Formula & Symmetry & Case & Functional & Remark & Result & measured \\
\hline
CoIrSb2Te2 & P21 & - & DFT-r2SCAN & - & mean electron mass 1.12 m_e & - \\
LiScC & F$\bar{4}$3m, no. 216 & - & PBE0 & - & calculated band gap 2.4 eV & - \\
Mg$_2$AlNbO$_6$ & Fm$\bar{3}$m, no. 225 & - & SOGGA & - & volume 11 Å³/atom & - \\
Sc2InAl3N6 & P3m1 & on the lattice of Sc2GaAl3N6 & DFT (LDA) & - & calculated band gap 1.0 eV & - \\
Zr5TiO3 & P31m & - & DFT-r2SCAN & - & volume 15 Å³/atom & - \\
LiBSe$_2$ & I$\bar{4}$2d, no. 122 & - & DFT-r2SCAN & - & volume 18 Å³/atom & - \\
Pb$_8$SSe$_6$Te & Cmmm, no. 65 & - & DFT-PBEsol & - & shear modulus (Hill average) 29.88 GPa; Young's modulus (Hill average) 75.46 GPa; Poisson's ratio (Hill average) 0.263; longitudinal speed of sound in a polycrystal 3.345 km/s; transverse speed of sound in a polycrystal 1.897 km/s; elastic Debye temperature 205.3 K & - \\
Pd3Ga2B & Pmm2 & - & r²SCAN-L & - & energy of formation -0.3 eV/atom & - \\
KNaZn$_3$O$_4$ & Cm, no. 8 & - & MACE-MPA-0 (machine-learned potential) & - & volume 14 Å³/atom & - \\
Lu$_2$S$_2$BrI & Pmm2, no. 25 & - & HSE06+D3 & - & calculated band gap 3.6 eV & - \\
Mg$_2$CoZn$_2$Cu & C2/m, no. 12 & - & DFT-PBEsol & - & bulk modulus 103 GPa & - \\
Ca$_2$CdNi$_2$ & Immm, no. 71 & - & DFT (LDA) & - & volume 19 Å³/atom & - \\
Ba$_2$Ca$_2$Au$_4$As$_3$P & Cm, no. 8 & - & DFT-r2SCAN & without LO-TO splitting & top optical phonon 262 cm-1 & - \\
Sc$_2$SbS & P$\bar{6}$m2, no. 187 & - & DFT-PBEsol & - & energy of formation -1.4 eV/atom & - \\
HfPt$_2$Au & P4/mmm, no. 123 & using the HfPt$_2$Ni cell parameters & DFT-HSE06 & without LO-TO splitting & top optical phonon 202 cm-1 & - \\
SrZn$_2$Ag$_3$ & P6/mmm, no. 191 & - & DFT-r2SCAN & - & resistivity from phonons at 300 K (in the basal plane) 12.89 μΩ cm; resistivity from phonons at 300 K (along c) 6.402 μΩ cm; electron-phonon coupling constant λ 0.339; electrons' mean free path at 300 K 13.71 nm & - \\
SiCl$_3$ & R$\bar{3}$, no. 148 & - & HSE06+D3 & - & calculated band gap 6.4 eV & - \\
CdZn$_3$Se$_4$ & P$\bar{4}$m2, no. 115 & - & TM & - & energy of formation -0.6 eV/atom & - \\
Al$_2$AsSb & P$\bar{4}$m2, no. 115 & - & r²SCANh & - & volume 26 Å³/atom & - \\
CdPbP2 & I-42d & - & DFT (LDA) & - & shear modulus (Hill average) 29.10 GPa; Young's modulus (Hill average) 75.46 GPa; elastic constant C11 86.53 GPa; elastic constant C12 49.95 GPa; elastic constant C13 49.27 GPa; elastic constant C33 86.48 GPa & - \\
Cr$_2$Pt$_3$ & I4/mmm, no. 139 & - & DFT-PBEsol & doubtful & net moment 0.1 μB/atom & - \\
Cr2Co & Fd-3m & -0.5% biaxial strain in the (111) plane & DFT-r2SCAN & - & lowest optical phonon at the zone centre (negative if imaginary) 140.7 cm⁻¹ & - \\
PbGe$_4$C & I$\bar{4}$m2, no. 119 & under an applied pressure of 3 GPa & DFT (LDA) & - & density of states within about 0.2 eV of the Fermi level 0.231 states/eV per atom & - \\
Nb$_4$N$_2$SnS & P$\bar{6}$m2, no. 187 & - & PET-OMat-S (machine-learned potential) & - & lowest optical phonon at the zone centre (negative if imaginary) 73.16 cm⁻¹ & - \\
GaTaO$_4$ & Cmmm, no. 65 & uniaxial strain ∥ [100]: +3%, transverse dimensions constant & AK13 & - & calculated band gap 2.6 eV & unstrained GaTaO4 (P2/c): band gap = 4.61 eV (powder, diffuse reflectance) \\
LaGaSe$_2$ & P2$_1$, no. 4 & - & optB88-vdW & - & calculated smallest direct gap 0.832 eV & - \\
Hf$_3$Mg$_2$ & R$\bar{3}$m, no. 166 & - & DFT-PBEsol & - & elastic constant C33 170.2 GPa; elastic constant C44 40.85 GPa; Poisson's ratio (Hill average) 0.349; longitudinal speed of sound in a polycrystal 3.625 km/s; transverse speed of sound in a polycrystal 1.745 km/s; elastic Debye temperature 212.0 K & - \\
ScFeO$_3$ & Amm2, no. 38 & - & DFT-HSE06 & not the ground state & volume 13 Å³/atom & - \\
In2MnZnF6 & Fm-3m & -2% biaxial strain in the (110) plane & DFT-r2SCAN & - & volume 14 Å³/atom & - \\
Ta$_2$V$_2$AlSn & C2/m, no. 12 & - & r²SCAN+D3(BJ) & - & volume 16 Å³/atom & - \\
K$_2$Ca$_2$IBr$_5$ & Amm2, no. 38 & - & DFT-PBEsol & doubtful & mean electron mass 0.35 m_e & - \\
Ag$_4$Sn$_2$SeS$_3$Te$_2$ & P1, no. 1 & - & r²SCANh & - & calculated band gap 1.1 eV & - \\